Calculated properties

Task: estimate the PBEsol+DMFT result for tetragonal Fe₂TiSr₃O₉ [P4/mmm] (+1.6% uniaxial strain along [110]).
Answer: largest local d moment surviving at long times in the paramagnet 3.747 μ_B and largest equal-time local magnetic moment of any d shell 3.909 μ_B

Task: estimate the DFT (PBEsol) result for tetragonal Na₂TeCl₄Br₂ [I4/mmm].
Answer: CBM effective mass 0.43 m_e

Q: What does DFT (PBEsol) give for orthorhombic ordered Cd₀.₂₅Mg₀.₇₅O [Pmm2]?
A: The RI at 193 nm is 2.019, the k (193 nm) is 0.618 and the orientationally averaged refractive index in the long-wavelength limit is 1.917.

When NiLuSb (F-43m) is measured, the volume is 20.04 Å³/atom (diffraction).
Task: estimate the r2SCAN meta-GGA result for MgAgAs-type NiLuSb.
Answer: V/N 20.2 A^3/atom

Q: What does DFT-LDA give for trigonal VTaSSe₃ [P3m1]?
A: The net spin moment is 0.01 μB per atom.

Task: estimate the r2SCAN+SOC result for tetragonal Bi₃FeRh₄La₂ [P-4m2] (remark: not the ground state).
Answer: net spin moment 0.28 μB per atom

Task: estimate the HSE06 hybrid DFT result for monoclinic ordered Mg₀.₆Zn₀.₃Hg₀.₁S₀.₂Te₀.₈ [Cm].
Answer: lattice constant a 36.20 angstrom, unit-cell parameter b 4.403 angstrom, lattice constant c 7.627 angstrom, volumetric mass density 4.457 g/cm3, mean NN distance 2.644 angstrom and cell angle beta (conventional cell) 93.99 deg

Q: What does r2SCAN meta-GGA give for Au2SnBi [Cm]?
A: The lattice constant a is 11.19 angstrom, the unit-cell parameter b is 8.964 angstrom, the lattice constant c is 9.592 angstrom, the volumetric mass density is 12.27 g/cm3, the mean NN distance is 2.839 angstrom and the cell angle beta (conventional cell) is 125.6 deg.